First-principles data

InGaAl2SbAs3 [Pm] was studied in PET-OMAD-S (machine-learned potential), where its average volume per atom equals 26 Å³/atom.
Within PET-MAD-S 1.6 (machine-learned potential), F1 H7 Mg4 [Amm2] (-0.5% uniaxial strain along [010]) is found to have an average volume per atom of 10 Å³/atom.
Within PBE, Li3Cu3NAs [Pmmm] is found to have an average volume per atom of 20 Å³/atom.
Within LDA, Si1 Te1 Zr1 [P4/nmm] (+0.5% biaxial strain in the (100) plane) is found to have an average volume per atom of 20 Å³/atom. As measured, unstrained Si1 Te1 Zr1 (P4/nmm) has a volume of 21.58 Å³/atom (diffraction).
Within AM05, Co1 Ni1 P2 [P4/mmm] is found to have an average volume per atom of 11 Å³/atom.
HfTi3Si4 [Pmmm] (+1% biaxial strain in the (010) plane) was studied in PBEsol, where its average volume per atom equals 15 Å³/atom.
Within r2SCAN+D3(BJ), S1 Se3 W2 [Pmn21] is found to have an average volume per atom of 20 Å³/atom.
Within PBE+D3(BJ), O2 W1 [R3m] is found to have an average volume per atom of 12 Å³/atom. Measurements on O2 W1 (P21/c) find a volume of 11.09 Å³/atom (diffraction).
Hf1 O6 Sn1 Sr2 [C2/m] (at 12 GPa) was studied in MACE-MPA-0 (machine-learned potential), where its average volume per atom equals 13 Å³/atom.
Within SevenNet-0 (machine-learned potential), Cu1 Nb1 [P-6m2] is found to have an average volume per atom of 16 Å³/atom.
B3 N1 P2 [P3m1] was studied in PBEsol, where its average volume per atom equals 10 Å³/atom.
MgCd2Zn5Se8 [P3m1] was studied in SevenNet-0 (machine-learned potential), where its average volume per atom equals 26 Å³/atom.